Calculated properties

DFT-r2SCAN gives Sc5GaN6 in P-6m2 an average volume per atom of 13.1 Å3/atom.
DFT-PBEsol predicts that PbK4I6 in Pbam (+2% uniaxial strain parallel to [001]) has a total energy per atom referenced to zero strain of 0.955 meV per atom and an axial stress under uniaxial loading (tensile positive) of 0.388 GPa.
DFT (LDA) gives ordered In0.5Sc0.5N in P3m1 (at a pressure of 3 GPa) a calculated minimum direct band gap of 1.642 eV.
SevenNet-l3i5 (machine-learned potential) predicts that Zr3NbO8 in Pmm2 (remark: without LO-TO splitting) has a top zone-centre optical mode of 639 cm⁻¹.
DFT-PBE predicts that rock salt CrN in Fm-3m (remark: not the ground state) has an elastic-constant Debye temperature T_D of 658.5 K.
PBEsol+SOC gives SnCuNi2 in F-43m (at a pressure of 4.5 GPa) an electronic density of states near the Fermi level (within about 0.2 eV) of 0.541 states/eV per atom and an average v_F of 6.268 10⁵ m/s.
PBE+D3 predicts that S in P3_121 (under biaxial strain of +2.25% in the (0001) plane) has an average volume per atom of 28.2 Å3/atom. In the lab, unstrained S (Fddd) shows a volume of 25.78 Å³/atom (diffraction).
DFT (LDA) gives GaTi in P4/nmm a frequency of the lowest Γ-point optical mode (negative values denote imaginary frequencies) of -41.91 cm⁻¹.
DFT-PBE gives a sheet of Nb2Mo2S5Se3 (+3% biaxial strain in its plane) a calculated electronic band gap of 0.00 eV.
DFT-PBEsol predicts that Zr2SrBaO6 in Pmm2 (-1.5% uniaxial strain parallel to [010]) has a total energy per atom referenced to zero strain of 2.902 meV per atom and an axial stress under uniaxial loading (tensile positive) of -4.054 GPa.
r²SCAN+rVV10 predicts that AgCuNi2 in F-43m (remark: doubtful: it includes the strain energy of another functional's geometry) has an enthalpy of formation of 0.27 eV atom⁻¹.
DFT-PBEsol gives ordered Hf0.8Zr0.2N in R-3m an average volume per atom of 11.4 Å3/atom.